crystal  symmetry  system  experiment  method  remark  low-frequency dielectric constant
CsSbTe2  #160  -  -  PBEsol  doubtful  34
Ba2SrO3  Cmcm  at 3 GPa  -  PBEsol  -  19
BaSr3SbBr5  Imm2  -2.4% biaxial strain in the (010) plane  -  PBEsol  doubtful  9
half-Heusler TiRhBi  -  -  -  PBEsol  -  31
BeCd4S5  I-4m2  -  -  r2SCAN  -  10
Rb2CdGeSe4  #121  -  -  PBEsol  -  9
Mg3HgTe4  P-43m  -  -  PBEsol  doubtful  11
orthorhombic LaGaO3  -  applied [100]–[010] shear of +1.2%  unstrained LaGaO3 (Pnma): static permittivity 25 (single crystal)  PBEsol  -  27
YSi2TaSe8  #119  -  -  r2SCAN  doubtful  27
ordered BaMgSe0.5S1.5  #25  uniaxial [001] strain of +2%  -  PBEsol  -  14
ordered ZnS0.75Se0.25  #115  -  -  PBEsol  -  9
Cs3RbPd2Te3Se  P1  -  -  r2SCAN  doubtful: the k-mesh, or the interpolation on it, may be too coarse  10
SrBi2O6  #162  -  -  PBEsol  -  12
ScPb2TaO6  #38  -  PbSc0.5Ta0.5O3 (alloy): static permittivity 2000 (ceramic, 313 K, at 1 kHz, under 4 V/um bias)  PBEsol  -  53
KTaF6  Fm-3m  on the lattice of TlTaF6  -  PBEsol  -  4
KCuCl2  #166  ε_biax = +2% in the (0001) plane  -  LDA  -  3